Compound; Symmetry; experiment; Functional; ΔE_f [eV/atom]
Mn5Si3O12 garnet; -; -; RPBE; -1.9
chalcopyrite MgSiP2; -; -; BEEF-vdW; -0.5
C15 Ni2Sc; -; formation enthalpy -129 kJ/mol (give or take 0.024, by direct synthesis calorimetry); PET-OMat (a learned potential that was trained on PBE), at its own relaxed structure and not DFT's; -0.5
InSmBa2Te5; Cmc21; -; rev-vdW-DF2; -1.3
1T-SnSe2; P-3m1; formation enthalpy -124.7 kJ/mol (298 K); r2SCAN; -0.4
rock-salt LiI; -; formation enthalpy -270.3 kJ/mol (cubic, 298 K); optB88-vdW; -1.3
HoIr2; Fd-3m; -; vdW-DF3-opt2; -0.8
CdCl2-type NiI2; -; formation enthalpy -22.4 kcal/mol (298 K); rVV10; -0.1
Ga4Pb4GeS12; P-421c; -; B3LYP; -0.7
Mn5Si3-type Zr5Si3; P63/mcm; formation enthalpy -614.2 kJ/mol (hexagonal); PET-MAD (a learned potential that was trained on r2SCAN), at its own relaxed structure and not DFT's; -0.9
NaCl-type LiBr; -; formation enthalpy -83.9 kcal/mol, or -1.82 eV/atom (NaCl type, 298 K); optB88-vdW; -1.7
Ni2P; P-62m; formation enthalpy -44 kcal/mol (298 K); PBE+D3; -0.6
Sn2Ir; Fm-3m; -; PBE0; -0.4
Na2SiO3; Cmc21; formation enthalpy -360 kcal/mol, or -2.6 eV/atom (298 K); HSE06; -2.4
CrCs2O4; Pnma; formation enthalpy -1429 kJ/mol (orthorhombic); r2SCAN; -2.2
NaBrO3; P213; formation enthalpy -342.8 kJ/mol; LAK; -0.7